{"formula": "ordered Mg0.4Zn0.6O", "sg": "Imm2", "case": "biaxially strained by +1.5% in the (010) plane", "xc": "r²SCAN", "strain energy [meV/atom]": 3.967, "avg. in-plane stress (+ = tension) [GPa]": 3.557}
{"formula": "ordered YSc0.5In0.5N2", "sg": "I4/mmm", "xc": "GGA-PBE", "cell volume per atom [Å3/atom]": 13.6}
{"formula": "B2 ScAg", "sg": "Pm-3m", "experimental value": "volume 19.86 Å³/atom (diffraction)", "xc": "r2SCAN+rVV10", "cell volume per atom [Å3/atom]": 19.7}
{"formula": "Mo2WNb", "sg": "P2/m", "case": "biaxially strained by +1% in the (001) plane", "xc": "GGA-PBE", "maximum distance from Nb to its first-shell neighbors [Å]": 2.799, "lattice strain Δd/d0 of the (001) planes [%]": -0.930}